First-principles data

Q: What does GGA-PBEsol give for a (001) thin film of InPdMg3 (~9 Å thick, indexed on the ordered crystal's axes)?
A: The lattice parameter a is 4.538 Å, the lattice parameter b is 10.22 Å, the average nearest-neighbor distance is 2.714 Å and the distance between the outermost atomic planes is 6.806 Å.

Q: What does GGA-PBEsol give for Be2Nd2SiO7 (P-421m)?
A: The lattice parameter a is 7.421 Å, the c-axis length is 4.834 Å, the theoretical density is 5.571 g/cm3, the average nearest-neighbor distance is 1.726 Å and the smallest interatomic separation is 1.568 Å.
In the lab, Be2Nd2SiO7 (P-421m) shows a = 7.461 Å (295 K, powder X-ray diffraction).